We ran HSE06 on Cs2SnCl5I (I4mm) and found that its atomic volume is 36.5 Å3/atom.
When SbRh3 (Pm-3m) is calculated with SCAN, the atomic volume is 15.0 Å3/atom.
We ran HSE06 on TaRu5 (Amm2) and found that its atomic volume is 14.0 Å3/atom.
We ran PET-MAD-S 1.6 (machine-learned potential) on RbLiZnS2 (C2/c) ((100)-plane biaxial strain: +1.5%) and found that its atomic volume is 22.7 Å3/atom.
We ran MACE-MPA-0 (machine-learned potential) on ordered In0.5Al0.5P0.25Sb0.75 (R3m) and found that its atomic volume is 30.0 Å3/atom.
When IrNiSi2 (Pmn21) is calculated with r2SCAN, the atomic volume is 13.2 Å3/atom.
We ran r2SCAN on chalcopyrite CdSiAs2 ((100)-plane biaxial strain: +2%) and found that its atomic volume is 24.4 Å3/atom.
When rock-salt BaO ((110)-plane biaxial strain: +0.5%) is calculated with PET-OMAD-S+D3(BJ) (machine-learned potential), the atomic volume is 20.4 Å3/atom.
We ran PBEsol on BaMgOPo (P63mc) ((0001)-plane biaxial strain: +2%) and found that its atomic volume is 28.3 Å3/atom.
When tetragonal zircon BiVO4 is calculated with PET-OMat-S (machine-learned potential), the atomic volume is 14.9 Å3/atom. In the lab, BiVO4 (I41/amd) shows a volume of 14.63 Å³/atom (diffraction).
We ran PBEsol on ScLaCuGa (F-43m) and found that its atomic volume is 21.3 Å3/atom.
We ran MACE-MPA-0 (machine-learned potential) on ordered BaZn0.75Cd0.25Sn (Imm2) and found that its atomic volume is 33.0 Å3/atom.
When Fe2NiPd (C2/m) is calculated with PET-OMat-S (machine-learned potential), the atomic volume is 12.6 Å3/atom.
We ran r2SCAN on ordered AlP0.5As0.5 (Pmc21) (+1.5% strain applied along the [100] axis) and found that its atomic volume is 21.8 Å3/atom.
We ran r²SCAN-L on TiW2RuN4 (P-3m1) and found that its atomic volume is 10.1 Å3/atom.
When ordered AuIn0.5Al0.5SSe (P1) is calculated with MACE-MPA-0 (machine-learned potential), the atomic volume is 25.9 Å3/atom.
We ran WC on Mg3HgO4 (P-43m) and found that its atomic volume is 13.4 Å3/atom.
We ran PBEsol on ScMnFe4 (F-43m) and found that its atomic volume is 12.5 Å3/atom.
We ran CAM-B3LYP+SOC on ordered Ba0.5Sr0.5CaSn (Pmn21) and found that its atomic volume is 36.6 Å3/atom.
When ordered Al0.25In0.25Ga0.5As0.75Sb0.25 (Amm2) is calculated with PET-OMat-S+D3(BJ) (machine-learned potential), the atomic volume is 25.7 Å3/atom.
When Ta4NbMo2 (Cmmm) is calculated with PET-OMat-S (machine-learned potential), the atomic volume is 18.0 Å3/atom.
When In3AlSb3As (Cm) (-0.5% uniaxial strain along [100]) is calculated with PBEsol, the atomic volume is 31.3 Å3/atom.
When MgTi2Pt2 (Immm) is calculated with AM05, the atomic volume is 16.5 Å3/atom.
We ran PET-OMat-S (machine-learned potential) on Ca2H3Br (P-3m1) and found that its atomic volume is 15.3 Å3/atom.